Computed values

Formula, Space group, Case, Method, Remark, Result, lab value
AuF₂ (gold(II) fluoride), #64, -1% uniaxial strain along [001], rVV10, -, volume 15.7 Å³ per atom, -
Sn3C2Si3, P3m1, -, AM05, -, formation energy 0.20 eV per atom, -
Ge₃O₄, #14, +1.5% uniaxial strain along [001], r2SCAN+rVV10, -, lattice constant b 4.456 Å; lattice constant c 5.387 Å; density 5.235 g/cm³; mean distance to the nearest neighbour 1.887 Å; shortest distance from Ge to its first shell of neighbours 1.883 Å; longest distance from Ge to its first shell of neighbours 1.934 Å, -
Zr2P2O, C2/m, "-3% biaxial strain in the (100) plane, other dimensions held", HSE, -, calculated band gap 0.00 eV, -
RbTlGeCl₅Br, #44, -, DD-RSH-CAM, -, calculated band gap 4.11 eV, -
B2 VRu, #221, -, rev-vdW-DF2, -, volume 13.3 Å³ per atom, volume = 13.37 Å³/atom (diffraction)
Ti₂SiC, #160, -, HSE, -, calculated band gap 0.00 eV, -
Li₄IClBr₂, #82, -, r²SCAN, -, volume 25.6 Å³ per atom, -
HfZr₂O₆, #8, -, GGA-PBEsol, -, electron effective mass 1.13 electron masses, -
Sn₄CGe₃, #115, -, GFN1-xTB (tight binding), -, volume 23.7 Å³ per atom, -
NbFeCoSi, #216, -, r2SCAN+rVV10, -, volume 12.3 Å³ per atom, -
AlInGaBSb₄, #6, -, PET-MAD-S 1.6 (machine-learned potential), -, transverse speed of sound in a polycrystal 2.447 km/s; elastic Debye temperature 268.7 K, -
MgCuAl, I4mm, -, GGA-PBEsol, -, volume 15.6 Å³ per atom, -
Ba₂Al₃Si, #187, on the lattice of Ba2Ga3Si, AM05, -, density of states within about 0.2 eV of the Fermi level 0.735 states/eV per atom, -
CuAgIn₂S₂Se₂, #1, -, r²SCAN, without LO-TO splitting, highest zone-center phonon 305 cm⁻¹, -
NiIn₂, #140, -, HSE, doubtful, density of states within about 0.2 eV of the Fermi level 0.339 states/eV per atom, -
Ge₃Pb₅, #215, -, PET-OMAD-S (machine-learned potential), -, formation energy 0.28 eV per atom, -
TiGaB, P-6m2, -1% biaxial strain in the (0001) plane, OFR2, -, calculated band gap 0.00 eV, -
bromellite (beryllium monoxide), -, +1.8% shear strain between [0001] and [1-100], GGA-PBEsol, without LO-TO splitting, highest zone-center phonon 872 cm⁻¹, "unstrained BeO (bromellite, P63mc): highest zone-centre phonon = 1097 cm⁻¹ (Raman)"
InGa₃Sb₄, #6, -, GGA-PBEsol, -, shear modulus (Hill average) 26.36 GPa; Young's modulus (Hill average) 66.94 GPa; Poisson's ratio (Hill average) 0.270; Vickers hardness (empirical estimate) 3.981 GPa; longitudinal speed of sound in a polycrystal 3.858 km/s; transverse speed of sound in a polycrystal 2.167 km/s, -
Ga₂IBr₃, #8, -, r2SCAN+D3(BJ), -, hole mass (harmonic mean over directions) 1.010 m_e; shear modulus (Hill average) 6.28 GPa; Young's modulus (Hill average) 15.78 GPa; highest zone-centre vibration of the computed cell 320.8 cm⁻¹; energy of mixing from GaI2 and GaBr2 in the C2/m structure 6.072 meV/atom; Poisson's ratio (Hill average) 0.258, -
TiHf₂O₆, #162, -, DFT-LDA, without LO-TO splitting, highest zone-center phonon 758 cm⁻¹, -
Rh2O3(II)-type gallium sesquioxide, -, +2% uniaxial strain along [001], r²SCAN, -, lowest optical phonon at the zone centre (negative if imaginary) 135.9 cm⁻¹, -
Pt₂Si (diplatinum silicide), #139, +2% uniaxial strain along [001], r²SCAN, -, lattice constant a 3.920 Å; lattice constant c 6.079 Å; density 14.87 g/cm³; mean distance to the nearest neighbour 2.480 Å; shortest distance from Pt to its first shell of neighbours 2.480 Å; longest distance from Pt to its first shell of neighbours 3.040 Å, "unstrained Pt2Si (I4/mmm): density = 16.268 g/cm³ (X-ray); unstrained Pt2Si (tetragonal, I4/mmm): a = 3.93, c = 5.91 Å"